Simulation summary

Q: What does r²SCAN give for Ir2W7Er (space group P4/mmm) (element: Ir)?
A: The surface energy γ of the lowest-energy face in its most stable termination is 1.80 J/m², the work function Φ for the most stable facet and termination is 2.19 eV and the proportion of iridium on the lowest-energy crystal face as viewed from above is 50 %.

Task: estimate the r²SCAN result for GaAl3O6 (space group P21).
Answer: density 4.78 g/cm³, energy relative to competing phases 100 meV atom⁻¹ and cohesive energy per atom 5.97 eV/atom

Task: estimate the r²SCAN result for Cr4GaSc3Co4O16 (space group P2).
Answer: magnetic moment 0.00 Bohr magnetons per atom

In experiments on Sc2Te3 (Fddd), the volume is 29.41 Å³/atom (298 K, diffraction).
Task: estimate the PBEsol result for Sc2Te3 (space group P21/m).
Answer: volume 28.8 Å³ per atom

Q: What does r²SCAN give for RuZrRhScTe2 (space group R3m)?
A: The K_0 is 135 GPa.

Q: What does r²SCAN, against HSE06's band edges give for substitutional Be on the Al site in Al5GaIn5ScTeS17 (space group P1)?
A: The donor energy level below the bottom of the conduction band is 2.35 eV, the deepest defect level measured from the nearest band edge is 0.58 eV and the acceptor transition level of the dopant relative to the valence-band maximum is 0.58 eV.

Q: What does r²SCAN+U give for ZnCu16Gd7O32 (space group P1)?
A: The E_f is -1.75 eV/atom.

Task: estimate the r²SCAN result for a chalcopyrite InCuS2(1 0 2) slab (space group I-42d) (remark: on (102), next to In and S).
Answer: dissociative adsorption barrier of gas-phase H2 (r2SCAN) 0.38 eV, DFT-r2SCAN reaction barrier for H2 dissociation from the adsorbed molecular precursor 0.44 eV, TS energy for H2 bond scission calculated with the r2SCAN meta-GGA 0.38 eV and energy of dissociatively adsorbed H2 with adjacent fragments, using the r²SCAN functional -0.33 eV